r2SCAN run on tetragonal Ba5Sb2OTe (P4/mmm), with the lattice vectors of Ba5Sb2OSe finished: orientationally averaged effective hole mass (harmonic average) = 0.265 m_e
GFN1-xTB (tight binding) run on HfTi3O8 (Immm) finished: orientationally averaged effective hole mass (harmonic average) = 0.797 m_e
LDA run on hexagonal CaMgPH (P63mc) finished: orientationally averaged effective hole mass (harmonic average) = 0.489 m_e
r2SCAN run on FeSi2 (Cmce), at 4 GPa finished: orientationally averaged effective hole mass (harmonic average) = 0.265 m_e; vs expt.: FeSi2 (Cmce) at ambient pressure: hole mass 0.9 m_e (multi-band fit to Udono's measured conductivity)